In4Ga3P5Bi2 (space group R3m) | DFT-r2SCAN | volume: 22 Å³/atom
Cs2Zn2AsP (space group P-6m2) | SevenNet-0 (machine-learned potential) | volume: 30 Å³/atom
PuSe (space group Pm-3m) | DFT-r2SCAN | volume: 23 Å³/atom; vs experiment: PuSe (Fm-3m): volume = 24.05 Å³/atom (diffraction)
HfNi₂Al₅ (space group I4/mmm), -4.5% (001) biaxial strain | r²SCAN+rVV10 | volume: 13 Å³/atom